Q: What does MS2 give for MnGa2PbO6 [P-6m2, #187]?
A: The N(E) within ~0.2 eV of EF is 0.106 states/eV per atom, the spin polarisation in the vicinity of the Fermi level is 24.70 % and the largest atomic spin magnetic moment is 3.666 μ_B.

Measurements on MnCoGe (P63/mmc) find an ordered moment of 2.4 μB (hexagonal Ni2In-type, for Mn, NMR).
Q: What does LDA give for MnCoGe [P6_3/mmc, #194]?
A: The N(E) within ~0.2 eV of EF is 0.857 states/eV per atom, the spin polarisation in the vicinity of the Fermi level is -16.01 % and the largest atomic spin magnetic moment is 2.229 μ_B.

Q: What does WC give for Li2BiVO6 [P4/m] (remark: doubtful)?
A: The N(E) within ~0.2 eV of EF is 0.127 states/eV per atom.

Q: What does WC give for Co2PtSi6 [P-3m1, #164]?
A: The N(E) within ~0.2 eV of EF is 0.240 states/eV per atom.